DFT results

PBEsol run on Na2InScF6 [Fm-3m, cubic] finished: volumetric mass density = 2.958 g/cc, mean NN distance = 2.286 angstrom, cell parameter a = 8.954 angstrom, average distance from the Na site to its 12 nearest neighbors = 3.174 angstrom
r2SCAN run on ordered Zr0.5Ti0.5Ta2Si6 [P2, monoclinic] finished: volumetric mass density = 7.544 g/cc, mean NN distance = 2.563 angstrom, cell parameter a = 4.796 angstrom, lattice parameter b = 6.613 angstrom, c = 8.327 angstrom, conventional unit cell angle β = 90.09 degrees
PBE run on Li2GdIn [Fm-3m, cubic] finished: volumetric mass density = 5.734 g/cc, mean NN distance = 2.996 angstrom, cell parameter a = 6.919 angstrom, average distance from the Gd site to its 8 nearest neighbors = 2.996 angstrom
PBEsol run on ZrRuN2 [P4/mmm, tetragonal] finished: volumetric mass density = 8.500 g/cc, mean NN distance = 2.201 angstrom, cell parameter a = 3.126 angstrom, c = 4.403 angstrom, average distance from the Ru site to its 6 nearest neighbors = 2.208 angstrom
PBE run on MnFePd2 [I-4m2] (remark: not the ground state) finished: volumetric mass density = 9.284 g/cc, mean NN distance = 2.688 angstrom, cell parameter a = 3.801 angstrom, c = 8.012 angstrom, average distance from the Pd site to its 12 nearest neighbors = 2.737 angstrom
PBE run on AgMnO2 [P63/mmc, hexagonal] (remark: not the ground state) finished: volumetric mass density = 6.352 g/cc, mean NN distance = 2.055 angstrom, cell parameter a = 3.072 angstrom, c = 24.92 angstrom, average distance from the Mn site to its 6 nearest neighbors = 2.032 angstrom
PBEsol run on ordered In0.5Al0.5Sb [P-4m2, tetragonal] finished: volumetric mass density = 5.024 g/cc, mean NN distance = 2.717 angstrom, cell parameter a = 4.484 angstrom, c = 6.333 angstrom, min. NN distance for In = 2.805 angstrom
PBEsol run on AlGaO3 [R3c, rhombohedral] finished: volumetric mass density = 5.264 g/cc, mean NN distance = 1.886 angstrom, cell parameter a = 4.893 angstrom, c = 13.21 angstrom, average distance from the Al site to its 6 nearest neighbors = 1.925 angstrom
PBEsol run on YAlN2 [P4/mmm, tetragonal] finished: volumetric mass density = 5.004 g/cc, mean NN distance = 2.277 angstrom, cell parameter a = 3.239 angstrom, c = 4.553 angstrom, average distance from the Y site to its 6 nearest neighbors = 2.286 angstrom
PBEsol run on Sr3ZnIrO6 [R-3c, rhombohedral] finished: volumetric mass density = 6.924 g/cc, mean NN distance = 2.153 angstrom, cell parameter a = 9.534 angstrom, c = 11.27 angstrom, average distance from the Zn site to its 6 nearest neighbors = 2.192 angstrom [expt.: a = 9.639, c = 11.214 Å (powder X-ray diffraction)]
PBE run on MgCu2S2 [P-4m2, tetragonal] finished: volumetric mass density = 4.042 g/cc, mean NN distance = 2.435 angstrom, cell parameter a = 4.136 angstrom, c = 5.175 angstrom, average distance from the S site to its 6 nearest neighbors = 2.448 angstrom
PBE run on Sn2CdIn [Fm-3m] finished: volumetric mass density = 7.179 g/cc, mean NN distance = 3.268 angstrom, cell parameter a = 7.547 angstrom, average distance from the Cd site to its 8 nearest neighbors = 3.268 angstrom